First-principles data

Task: estimate the r2SCAN result for cubic double perovskite Sr2MnWO6.
Answer: maximum local spin moment 4.448 Bohr magnetons
Experimentally, Sr2MnWO6 (P21/c) has an ordered moment of 4.54 μB (for Mn, 2.4 K, neutron powder diffraction).

Task: estimate the SevenNet-l3i5 (machine-learned potential) result for tetragonal LaInScAlO6 (space group I-4).
Answer: volume 11.8 Å³/atom

Q: What does PBEsol give for B2 VMn (-3% equibiaxial strain in (001))?
A: The lowest Γ-point phonon frequency excluding acoustic modes (imaginary reported as negative) is 277.8 cm-1.

Task: estimate the PBE result for trigonal InGaSb2 (space group P3m1).
Answer: volume 33.5 Å³/atom